damaraite (Pb3O2(OH)Cl): calculated and measured properties

Volume: measured: 19.10 Å³/atom (diffraction) | calculated: r²SCAN+rVV10 18.75 Å³/atom